{"compound": "MgS", "space_group": "P63mc", "method": "rSCAN", "V/N [A^3/atom]": 22, "expt.": "MgS (Fm-3m): volume = 17.61 Å³/atom (diffraction)"}
{"compound": "CdTe2", "space_group": "Pa-3", "method": "DFT-PBEsol", "hole effective mass mh* harmonically averaged over directions [mₑ]": 0.281, "VRH shear modulus G [GPa]": 15.04, "Young's modulus E in the Hill approximation [GPa]": 40.70, "elastic tensor component C11 [GPa]": 60.87, "elastic tensor component C12 [GPa]": 38.78}
{"compound": "Cs2Au2Br5Cl", "space_group": "Fmm2", "system": "(001)-plane biaxial strain: -3%", "method": "PET-OMat-S (machine-learned potential)", "E_strained − E_unstrained [meV per atom]": 5.373, "mean in-plane stress σ∥ (positive = tensile) [GPa]": -0.864}
{"compound": "Nb3Ta3PtAl", "space_group": "R3", "system": "on the lattice of Nb3Mo3PtAl", "method": "DFT (r2SCAN)", "mean NN distance [angstrom]": 2.600, "Ta-site bond length averaged over the 14 nearest neighbours [angstrom]": 2.945}
{"compound": "SiSn", "space_group": "F-43m", "method": "DFT (LDA)", "K0 [GPa]": 64}
{"compound": "B2 HfRu", "space_group": "Pm-3m", "method": "DFT-PBE", "density of electronic states g(E) within roughly 0.2 eV on either side of the Fermi level [states/eV per atom]": 0.228, "Fermi velocity averaged over the Fermi surface [10⁵ m/s]": 7.271}
{"compound": "B4Sb2AsP", "space_group": "P-42m", "method": "PET-MAD-S 1.6 (machine-learned potential)", "V/N [A^3/atom]": 15}
{"compound": "MoS2", "system": "sheet, on the lattice of MoSe2", "method": "hybrid DFT (HSE06)", "theoretical Eg^dir [eV]": 1.654}